{"compound": "InAl4N5", "space_group": "I-4, No. 82", "method": "r²SCANh", "calculated minimum direct band gap [eV]": 4.13, "theoretical density [g/cm^3]": 4.34, "energy relative to competing phases [meV per atom]": 45, "experiment": "Al0.8In0.2N (alloy, P63mc): band gap = 4.24 eV (film, along c, 300 K, spectroscopic ellipsometry)"}
{"compound": "Ga2TiO5", "space_group": "P21/c", "method": "HSE", "calculated minimum direct band gap [eV]": 5.16, "theoretical density [g/cm^3]": 5.03, "energy relative to competing phases [meV per atom]": 40}
{"compound": "LaTmSe3", "space_group": "Cmcm", "method": "HSE", "remark": "4f levels left out", "calculated minimum direct band gap [eV]": 1.65, "calculated band gap including spin-orbit coupling [eV]": 1.06}
{"compound": "K29Li3Si32", "space_group": "R-3, No. 148", "method": "HSE", "calculated minimum direct band gap [eV]": 2.34}
{"compound": "K4Cu2Te2S", "space_group": "C2/c, No. 15", "method": "r²SCANh", "calculated minimum direct band gap [eV]": 3.11, "theoretical density [g/cm^3]": 3.01, "energy relative to competing phases [meV per atom]": 48}
{"compound": "Lu2Te3", "space_group": "Fddd, No. 70", "method": "HSE", "calculated minimum direct band gap [eV]": 1.16, "calculated band gap including spin-orbit coupling [eV]": 0.80}
{"compound": "GeSb2Br2", "space_group": "P-3m1", "method": "HSE", "calculated minimum direct band gap [eV]": 0.98}
{"compound": "AuVO3", "space_group": "Pbcm, No. 57", "method": "HSE", "calculated minimum direct band gap [eV]": 1.08}
{"compound": "Cs2WO4", "space_group": "C2, No. 5", "method": "r²SCAN+rVV10", "calculated minimum direct band gap [eV]": 5.34}
{"compound": "SrCaAlTaO6", "space_group": "I-4", "method": "HSE", "calculated minimum direct band gap [eV]": 5.48}
{"compound": "NaSrBiO3", "space_group": "P21/c", "method": "HSE", "calculated minimum direct band gap [eV]": 3.66}
{"compound": "Ba2CaMoO6", "space_group": "Fm-3m, No. 225", "method": "HSE", "calculated minimum direct band gap [eV]": 3.51, "calculated band gap including spin-orbit coupling [eV]": 3.45}
{"compound": "PmBO3", "space_group": "Pnma, No. 62", "method": "HSE", "remark": "4f levels left out", "calculated minimum direct band gap [eV]": 6.44}
{"compound": "Li2Cu2SiTe4", "space_group": "Pnma", "method": "HSE", "calculated minimum direct band gap [eV]": 1.52}
{"compound": "InVTe2O8", "space_group": "P2_1/c, No. 14", "method": "HSE", "calculated minimum direct band gap [eV]": 4.10}
{"compound": "Ca5Ge3O11", "space_group": "C2/m, No. 12", "method": "HSE", "calculated minimum direct band gap [eV]": 5.19, "calculated band gap including spin-orbit coupling [eV]": 5.19, "theoretical density [g/cm^3]": 3.76, "energy relative to competing phases [meV per atom]": 17}
{"compound": "LiHgCdInS4", "space_group": "P-1, No. 2", "method": "HSE06+D3", "calculated minimum direct band gap [eV]": 2.44, "theoretical density [g/cm^3]": 5.19}
{"compound": "w-BN", "space_group": "P63mc", "method": "HSEsol", "calculated minimum direct band gap [eV]": 10.00, "theoretical density [g/cm^3]": 3.57, "energy relative to competing phases [meV per atom]": -1262, "experiment": "density = 3.48 g/cm³ (wurtzite, 300 K); BN (hexagonal (h-BN), P63/mmc): smallest direct gap = 6.4 eV (film, 300 K, photocurrent spectroscopy)"}
{"compound": "Tl2TiO5", "space_group": "Pnma", "method": "HSE", "calculated minimum direct band gap [eV]": 1.83}
{"compound": "LiSrCaMg2ScN4", "space_group": "P2_1/m, No. 11", "method": "HSE", "calculated minimum direct band gap [eV]": 2.27, "calculated band gap including spin-orbit coupling [eV]": 2.26}
{"compound": "B6PoO12", "space_group": "R-3, No. 148", "method": "HSE", "calculated minimum direct band gap [eV]": 3.57, "calculated band gap including spin-orbit coupling [eV]": 3.62}
{"compound": "pyrite-type ZnSe2", "space_group": "Pa-3", "method": "HSE", "calculated minimum direct band gap [eV]": 1.93}
{"compound": "CaAl2Te4", "space_group": "I422, No. 97", "method": "HSE", "calculated minimum direct band gap [eV]": 2.17}
{"compound": "Rb7Cu5Nb4O4Te12", "space_group": "P4_2/mcm, No. 132", "method": "HSE", "calculated minimum direct band gap [eV]": 1.38, "calculated band gap including spin-orbit coupling [eV]": 1.36}
{"compound": "NaSiTe2", "space_group": "P21", "method": "r²SCAN+rVV10", "calculated minimum direct band gap [eV]": 1.76}
{"compound": "Ba3CaMgSi2N6", "space_group": "Cc, No. 9", "method": "HSE", "calculated minimum direct band gap [eV]": 2.97}
{"compound": "TlAuS2", "space_group": "P42_12, No. 90", "method": "HSE", "calculated minimum direct band gap [eV]": 1.31, "theoretical density [g/cm^3]": 7.33}
{"compound": "Sb3AsTe6", "space_group": "P2_1/m, No. 11", "method": "HSE", "calculated minimum direct band gap [eV]": 0.47}
{"compound": "K2Cu2PtS4", "space_group": "C2/m, No. 12", "method": "HSE", "calculated minimum direct band gap [eV]": 0.71, "calculated band gap including spin-orbit coupling [eV]": 0.37}
{"compound": "Cs2AgScF6", "space_group": "Fm-3m, No. 225", "method": "HSE", "calculated minimum direct band gap [eV]": 5.98}
{"compound": "PbS2", "space_group": "I4/mcm, No. 140", "method": "HSE", "calculated minimum direct band gap [eV]": 1.41, "theoretical density [g/cm^3]": 6.33, "energy relative to competing phases [meV per atom]": 60}
{"compound": "CuPO3", "space_group": "I-4, No. 82", "method": "HSE", "calculated minimum direct band gap [eV]": 4.42, "theoretical density [g/cm^3]": 2.09, "energy relative to competing phases [meV per atom]": 38}